PBE+D3(BJ) run on WVS3Se (space group P3m1) finished: average volume per atom = 17.6 Å3/atom
PBE run on Al2GaN3 (space group P-3m1), -1.2% biaxial strain in the (0001) plane finished: average volume per atom = 8.7 Å3/atom
PBEsol run on Ti2SiGeO8 (space group Imm2) finished: average volume per atom = 9.5 Å3/atom
PBE run on BaO3Pb (space group Imma), +2.4% biaxial strain in the (001) plane finished: average volume per atom = 17.1 Å3/atom [expt.: unstrained BaO3Pb (Imma): volume = 15.44 Å³/atom (diffraction)]
PBEsol run on AlTaO4 (space group I-4m2) finished: average volume per atom = 11.5 Å3/atom [expt.: AlTaO4 (C2/m): volume = 11.73 Å³/atom (diffraction)]
SevenNet-0 (machine-learned potential) run on Heusler Cu2InSc finished: average volume per atom = 16.5 Å3/atom [expt.: volume = 16.09 Å³/atom (diffraction)]
PBEsol run on SnGeC2 (space group Cm) finished: average volume per atom = 13.8 Å3/atom
PBE+D3(BJ) run on Br2MoN2Nb (space group P-6m2) finished: average volume per atom = 15.5 Å3/atom
MACE-MPA-0 (machine-learned potential) run on CuAu-ordered Al0.5In0.5As (space group P-4m2), +2.4% biaxial strain in the (001) plane finished: average volume per atom = 26.7 Å3/atom
PET-OMAD-S (machine-learned potential) run on C2N3Nb5 (space group Immm), +1.2% biaxial strain in the (001) plane finished: average volume per atom = 10.9 Å3/atom
PBEsol run on rhombohedral perovskite KNbO3 finished: average volume per atom = 12.8 Å3/atom [expt.: KNbO3 (P4mm): volume = 12.98 Å³/atom (diffraction)]
rev-vdW-DF2 run on layered hexagonal AlN, +0.75% biaxial strain in the (10-10) plane finished: average volume per atom = 10.0 Å3/atom [expt.: unstrained AlN (P63mc): volume = 10.43 Å³/atom (diffraction)]
PBEsol run on ordered Si0.5Ge0.5 (space group Imm2) finished: average volume per atom = 21.3 Å3/atom
PBEsol run on InGaBi2 (space group P-4m2) finished: average volume per atom = 34.7 Å3/atom
MACE-MPA-0 (machine-learned potential) run on CsMnI3 (space group P63/mmc) finished: average volume per atom = 42.8 Å3/atom [expt.: volume = 40.42 Å³/atom (diffraction)]
MACE-MPA-0 (machine-learned potential) run on MnP-type GeNi, -1% biaxial strain in the (001) plane finished: average volume per atom = 13.6 Å3/atom [expt.: unstrained GeNi (Pnma): volume = 13.40 Å³/atom (diffraction)]
SCAN run on ordered Ge0.5Si0.5O2 (space group F-43m) finished: average volume per atom = 18.6 Å3/atom
PBEsol run on cubic NZr, +1.2% biaxial strain in the (001) plane finished: average volume per atom = 12.0 Å3/atom [expt.: unstrained NZr (Fm-3m): volume = 11.99 Å³/atom (diffraction)]
PET-OMat-S+D3(BJ) (machine-learned potential) run on ordered In0.75Ga0.25Se (space group P3m1) finished: average volume per atom = 28.2 Å3/atom
PBE run on LuRh2As2 (space group P4/nmm) finished: average volume per atom = 17.7 Å3/atom
PBE+D3(BJ) run on O2SiSn2 (space group I-4m2) finished: average volume per atom = 18.7 Å3/atom
PBE run on Hg3SSeTe (space group Imm2) finished: average volume per atom = 25.1 Å3/atom
MACE-MPA-0 (machine-learned potential) run on Hf2ZrGeO8 (space group Pmm2) finished: average volume per atom = 11.2 Å3/atom
optB88-vdW run on ordered TlGaS0.5Se1.5 (space group P3m1) finished: average volume per atom = 28.5 Å3/atom